Calculations on Ag2SnS2Te (Imm2) with r2SCAN yield a heat of formation of -0.27 eV atom⁻¹.

Calculations on SnCdCu2SeTe3 (#8) with MACE-MPA-0 (machine-learned potential) yield a heat of formation of -0.28 eV atom⁻¹.

Calculations on Ti2VHfN4 (#139) with r2SCAN (remark: not the ground state; doubtful) yield a heat of formation of -1.70 eV atom⁻¹.

With r2SCAN+rVV10, we obtain for RbCsSF6 (#156) (remark: doubtful: it includes the strain energy of another functional's geometry) a heat of formation of -2.34 eV atom⁻¹.

Calculations on Al6ZnAg3 (#164) with HSE06 (remark: doubtful: it includes the strain energy of another functional's geometry) yield a heat of formation of -0.01 eV atom⁻¹.

Calculations on Ag3Al (P63/mmc) with SevenNet-0 (machine-learned potential) yield a heat of formation of -0.08 eV atom⁻¹.

Calculations on Sc5N4 (#166) with PET-OMAD-S (machine-learned potential) (remark: doubtful: it includes the strain energy of another functional's geometry) yield a heat of formation of -1.88 eV atom⁻¹.

Calculations on NiCaGeSi2 (#107) with optB88-vdW yield a heat of formation of -0.45 eV atom⁻¹.

With LDA, we obtain for Hg4Zn4Se7S (P1) a heat of formation of -0.45 eV atom⁻¹.

With HSE06, we obtain for AlInAsSb (#17) a heat of formation of -0.34 eV atom⁻¹.

Calculations on Ba2ICl3 (#8) with vdW-DF3-opt1 yield a heat of formation of -2.60 eV atom⁻¹.

With PET-OMat-S (machine-learned potential), we obtain for ZnPtTaLi (#216) a heat of formation of -0.45 eV atom⁻¹.

With PBEsol, we obtain for HfSe (#194) a heat of formation of -1.19 eV atom⁻¹.

With r2SCAN+rVV10, we obtain for LaPt3Cu2 (P6/mmm) a heat of formation of -0.73 eV atom⁻¹.

Calculations on InGa3PSb3 (Cm) with PBEsol yield a heat of formation of 0.03 eV atom⁻¹.

With PBEsol, we obtain for PdAs2 (#15) a heat of formation of -0.28 eV atom⁻¹.

With PET-OMAD-S (machine-learned potential), we obtain for Al3Au2Zn (P4/mmm) a heat of formation of -0.20 eV atom⁻¹.

With HSE06, we obtain for AgNaSe (#216) a heat of formation of -0.70 eV atom⁻¹.

Calculations on Tl2MgS4 (#166) with LDA (remark: doubtful: it includes the strain energy of another functional's geometry) yield a heat of formation of -0.57 eV atom⁻¹.

With rev-vdW-DF2, we obtain for Ge6Se2Te3S (C2) a heat of formation of -0.25 eV atom⁻¹.

As measured, Pt2Si (I4/mmm) has a formation enthalpy of -190 kJ/mol, or -0.64 eV/atom (298.15 K, calorimetry). With r2SCAN+rVV10, we obtain for hexagonal Pt2Si a heat of formation of -0.65 eV atom⁻¹.

Calculations on SnPd2Li (#225) with RPA@r2SCAN yield a heat of formation of -0.68 eV atom⁻¹.

With optB88-vdW, we obtain for Ag2SrS2 (#164) a heat of formation of -1.04 eV atom⁻¹.

With PBEsol, we obtain for Y2TeSe (#99) a heat of formation of -1.57 eV atom⁻¹.